First-principles data

According to r²SCAN+D3(BJ)-ATM, Nb3V5 (Cmmm) has a density of states within about 0.2 eV of the Fermi energy of 1.325 states/eV per atom. According to r2SCAN, Y6AuAg5 (P2/m) has a unit-cell parameter a of 5.130 angstrom, a lattice parameter b of 7.177 angstrom, a lattice parameter c of 8.123 angstrom, a crystallographic density Dx of 7.430 g cm⁻³, a mean nearest-neighbour (NN) spacing of 3.105 angstrom and a conventional-cell β of 108.4 °. According to r²SCAN+rVV10, the (110) surface of ScSbSe (P4/nmm) (13.4 Å film) has a calculated band-gap energy of 0.00 eV. According to r²SCAN+SOC, an AgIn4(001) slab (I4/m) (4.9 Å thick film) has a surface energy σ of 0.42 J/m^2. According to PBEsol, a Ru3CoNi2(010) slab (Cm) (5.2 Å thick film) has a total magnetic moment per atom of 0.36 Bohr magnetons per atom. At the r2SCAN level, a RuRh3(110) slab (P4/mmm) (7.5 Å thick film) shows a density of states within about 0.2 eV of the Fermi energy of 1.583 states/eV per atom. According to TASK, TaSi2C3 (Cmc21) has a density of states within about 0.4 eV of the Fermi energy of 0.202 states/eV per atom. At the r2SCAN level, the (100) surface of Ag2CdSiS4 (I-42m) (5.5 Å film) shows a mean nearest-neighbour (NN) spacing of 2.240 angstrom, a vertical distance between the film's topmost and bottommost nuclei of 5.993 angstrom and a minimum nearest-neighbour distance of 2.117 angstrom. According to PBEsol, Y2Ni3 (Cmce) has a ΔHf of -0.42 eV/atom. At the r2SCAN level, substitutional Sn on the Ga site in CaAg2Ga2 (I4/mmm) (1 out of 18) shows a density of states within about 0.4 eV of the Fermi energy of 0.461 states/eV per atom. At the LDA level, Cd substituting for Hf in HfNi2Si2 (I4/mmm) (1 in 5) (remark: doubtful: it includes the strain energy of another functional's geometry) shows a substitution energy E_sub of 3.68 eV. According to LDA, a neutral Se vacancy defect (next to 2 Mo and 1 Sn) in SnMoSe4 (Cm) (36-atom simulation cell) has a density of states within about 0.4 eV of the Fermi energy of 0.454 states/eV per atom. At the r²SCAN+SOC level, a Sc5BiSe4(010) slab (Immm) (8.3 Å thick film) shows a calculated band-gap energy of 0.00 eV. According to r2SCAN, Ta5Mo2 (R-3m) has a ΔHf of -0.12 eV/atom. According to HSE06, a RhNiCuZn(110) slab (F-43m) (8.2 Å thick film) (remark: doubtful: the k-mesh, or the interpolation on it, may be too coarse) has an electron work function of 4.56 eV. According to WC, a ScHfCu(100) slab (P4/nmm) (4.7 Å thick film) has an electron work function of 3.05 eV. According to TPSS, an Al2AsBi(110) slab (I-42d) (8.5 Å thick film) has an ionization potential (IP) of 4.80 eV. At the PET-OMAD-S (machine-learned potential) level, Ti4CN2 (P1) shows a K0 of 213 GPa. At the r2SCAN level, YTaN2O (Pnma) shows a ΔHf of -2.20 eV/atom. At the MACE-MPA-0 (machine-learned potential) level, Hf3Ta4C7 (R-3m) shows a ΔHf of -0.82 eV/atom. According to optB88-vdW, a Sr2YS3(11-20) slab (P-3m1) (8.1 Å thick film) has a density of states within about 0.2 eV of the Fermi energy of 0.439 states/eV per atom. According to PET-OMat-S (machine-learned potential), La5Ag4 (C2/m) has an atomic volume of 30.3 Å3/atom. According to optB88-vdW, HfZr2S2Te2Se2 (Cm) (remark: doubtful: it includes the strain energy of another functional's geometry) has a HfZr2S2Se4–HfZr2S2Te4 mixing energy (Cm endmembers as reference) of -2.403 meV per atom. According to HSE06, 2H delafossite CuAlO2 has a calculated band-gap energy of 3.48 eV. At the r²SCAN+SOC level, a Nb3Mo2Ru(010) slab (Cmmm) (20.2 Å thick film) shows a density of states within about 0.2 eV of the Fermi energy of 0.647 states/eV per atom. At the r2SCAN level, substitutional Bi on the Sb site (8-fold site) in Nb2AlSb3 (P-4m2) (1 out of 24) shows a substitution energy E_sub of 1.14 eV. At the PBEsol level, an AgF2H(11-20) slab (R-3m) (7.4 Å thick film) shows a surface energy σ of 0.18 J/m^2. Experimentally, Ge2Sb2SeTe4 (alloy, R-3m) has a band gap of 0.59 eV (film, FTIR reflectance and ellipsometry). According to HSE06, a Ge2Sb2SeTe4(010) slab (Cm) (8.9 Å thick film) has a calculated minimum vertical band gap of 0.530 eV. At the HSE06 level, the (11-20) surface of Sr2CuSi (R3m) (10.4 Å film) shows an electron work function of 2.84 eV. At the r2SCAN level, a neutral S vacancy defect (site 2 of 3) in TaMoS3Te (Imm2) (24-atom simulation cell, with respect to the elemental phases) (remark: doubtful: it includes the strain energy of another functional's geometry) shows a formation energy E_f of 3.29 eV. At the rev-vdW-DF2 level, Pb substituting for In (site 2 of 2) in Ni6In2SnSb (P2) (1 in 6) (remark: doubtful: it includes the strain energy of another functional's geometry) shows a substitution energy E_sub of 0.65 eV. At the PBEsol level, a neutral vanadium vacancy defect in Ti4TaV3C4 (R3m) (24-atom simulation cell, with respect to the elemental phases) shows a formation energy E_f of 3.96 eV.